Computed values

With SevenNet-l3i5 (machine-learned potential), we obtain for BaAl4 (space group I4/mmm) (+3% biaxial strain in the (001) plane) a V/N of 25 Å3/atom.
With MACE-MPA-0 (machine-learned potential), we obtain for trigonal ordered Ga0.5Al0.5As0.5Sb0.5 (space group #156) a softest optical mode frequency at q = 0 (negative if unstable) of 25.07 cm⁻¹.
With GGA-PBEsol, we obtain for rhombohedral MgZn5O6 (space group #146) (-3% biaxial strain in the (10-10) plane) a theoretical min. direct gap of 1.091 eV.
With rev-vdW-DF2, we obtain for trigonal Cd6SSe2Te3 (space group #156) (remark: doubtful: it includes the strain energy of another functional's geometry) a heat of formation of -0.5 eV/atom.
With PET-OMat-S (machine-learned potential), we obtain for HfO2 (space group P42/nmc) (+2% uniaxial strain along [001], other dimensions held) an E(ε) − E(0) of 3.569 meV per atom and an axial stress under uniaxial loading (tensile positive) of 4.833 GPa.
With Tersoff (force field), we obtain for monoclinic ordered Ge0.875Si0.125 (space group #12) (+1% biaxial strain in the (001) plane, other dimensions held) an E(ε) − E(0) of 2.684 meV per atom and an avg. in-plane stress (+ = tension) of 1.888 GPa.
Calculations on monoclinic ordered Mg0.5Zn0.5VF5 (space group #5) with WC yield a net spin moment of 0.3 μB per atom.
With PW91, we obtain for cubic Pd (space group #225) a bulk modulus K of 169 GPa. Experiment gives it a bulk modulus of 180.8 GPa (298 K, isothermal).
Calculations on cubic SrTiO3 (-1% biaxial strain in the (001) plane) with r²SCAN yield a theoretical min. direct gap of 2.744 eV. Measurements on unstrained SrTiO3 (cubic perovskite, Pm-3m) find a smallest direct gap of 3.75 eV.
With DFT-LDA, we obtain for RuCuAl (space group F-43m) (remark: without LO-TO splitting) a maximum zone-center phonon frequency (no LO-TO splitting) of 287 cm⁻¹.
Calculations on an atomically thin sheet of SnBiSbSe4 with PW91 (remark: doubtful) yield an EA of 5.0 eV.
Calculations on Sr2TiNbO6 (space group P4/mmm) (+1.5% biaxial strain in the (001) plane) with MACE-MPA-0 (machine-learned potential) yield an E(ε) − E(0) of 6.252 meV per atom and an avg. in-plane stress (+ = tension) of 4.989 GPa.
With GGA-PBE, we obtain for monoclinic Hf5Nb2N7 (space group #12) a density ρ of 12.09 g/cm³, an average distance from each atom to its closest neighbor of 2.223 Å, a unit cell dimension a of 10.58 Å, a cell length b of 3.181 Å, a lattice parameter c of 9.641 Å and an interaxial angle β in the conventional cell of 95.04 degrees.
With GGA-PBEsol, we obtain for monoclinic Ag2PbZrS4 (space group #12) a V/N of 22 Å3/atom.
With GGA-PBEsol, we obtain for tetragonal ScNbO4 (space group #115) a softest optical mode frequency at q = 0 (negative if unstable) of -142.4 cm⁻¹.
Calculations on Cd4S3Se (space group Pmm2) (+1.6% biaxial strain in the (001) plane) with GGA-PBE yield a theoretical energy band gap of 0.8 eV.
With GGA-PBE, we obtain for monoclinic Ti3SiO8 (space group #10) a density ρ of 4.142 g/cm³, an average distance from each atom to its closest neighbor of 1.878 Å, a unit cell dimension a of 4.540 Å, a cell length b of 2.895 Å, a lattice parameter c of 9.142 Å and an interaxial angle β in the conventional cell of 90.61 degrees.
Calculations on Ag6Al5GaO12 (space group P-31m) with HSE06@PBE yield a theoretical min. direct gap of 2.850 eV.
With r2SCAN+SOC, we obtain for CuAu-type NaBi a theoretical energy band gap of 0.0 eV. When it is measured, the band gap is 0 eV (a metal, no gap).
Calculations on trigonal TiMo4Cr3N8 (space group #156) (-4.5% biaxial strain in the (0001) plane) with GGA-PBEsol yield a V/N of 8 Å3/atom.
Calculations on double perovskite Ba2ZnMoO6 (at 12 GPa) with GGA-PBEsol yield a softest optical mode frequency at q = 0 (negative if unstable) of 120.8 cm⁻¹, a ⟨ε_∞⟩ of 5.506, a static refractive index n(0) averaged over directions of 2.346 and a Δn (n_e − n_o) of 0.000.
With r²SCAN, we obtain for 33R-SiC (space group #160) a unit cell dimension a of 3.078 Å, a lattice parameter c of 83.07 Å, a density ρ of 3.225 g/cm³, an average distance from each atom to its closest neighbor of 1.884 Å and a shortest Si nearest-neighbor distance of 1.883 Å. In experiments on SiC (R3m), a = 3.08, c = 83.1 Å (33R). In experiments on SiC (2H wurtzite, P63mc), the density is 3.2 g/cm³ (single crystal, X-ray density, X-ray diffraction).
Calculations on tetragonal PbTiO3 (+2.4% uniaxial strain along [100], other dimensions held) with GGA-PBEsol yield an E(ε) − E(0) of 5.020 meV per atom and an axial stress under uniaxial loading (tensile positive) of 5.213 GPa.
With GGA-PBE, we obtain for rhombohedral ordered ScIn0.5Al0.5O3 (space group #146) (+1% biaxial strain in the (0001) plane) a unit cell dimension a of 5.320 Å, a lattice parameter c of 14.06 Å, a density ρ of 4.738 g/cm³, an average distance from each atom to its closest neighbor of 2.006 Å, a min. Al–1NN distance of 1.931 Å and a largest Al–ligand distance in the first coordination shell of 2.011 Å.